Computed values

Task: estimate the MACE-MPA-0 (machine-learned potential) result for Ca2CrO4 (space group I4/mmm) (+3% biaxial strain in the (001) plane).
Answer: cell volume per atom 12.6 Å³/atom

Task: estimate the AM05 result for HfMoN$_2$ (space group P3m1).
Answer: cell volume per atom 10.7 Å³/atom

Task: estimate the SevenNet-l3i5 (machine-learned potential) result for ordered ZnSe$_{0.5}$Te$_{0.5}$ (space group P3m1) (uniaxially strained by +2% along [0001]).
Answer: cell volume per atom 27.0 Å³/atom

Q: What does PBE+D3(BJ) give for ordered Mo$_{0.5}$W$_{0.5}$S$_2$ (space group P-6m2)?
A: The cell volume per atom is 17.3 Å³/atom.

Task: estimate the rigid-ion Morse (force field) result for ordered Ge$_{0.5}$Si$_{0.5}$O$_2$ (space group I4$_1$md) (biaxial ε$_∥$ = -0.5%, (001) plane).
Answer: cell volume per atom 8.8 Å³/atom

Task: estimate the MACE-MPA-0 (machine-learned potential) result for WHfS$_4$ (space group I-4).
Answer: cell volume per atom 26.0 Å³/atom

Q: What does DFT (r2SCAN) give for InPS$_4$ (space group I-4)?
A: The cell volume per atom is 25.0 Å³/atom.
When it is measured, the volume is 23.87 Å³/atom (diffraction).

Task: estimate the DFT (PBEsol) result for Ag$_2$PbSnS$_4$ (space group C2/m) (uniaxially strained by -1.6% along [100]).
Answer: cell volume per atom 20.1 Å³/atom